C2 N1 O3 Y6 (C2/m, monoclinic) was studied in r2SCAN meta-GGA, where its elastic constant (C44) equals 103 GPa, its elastic constant (C55) equals 103 GPa, its elastic constant (C66) equals 111 GPa, its elastic constant (C15) equals 0.7 GPa, its elastic constant (C25) equals -1.2 GPa and its elastic constant (C35) equals 0.1 GPa.

Within r2SCAN+rVV10, Ba2MnSe3 (Pnma) is found to have a volume of 30.0 Å³/atom. Experimentally, it has a volume of 30.18 Å³/atom (diffraction).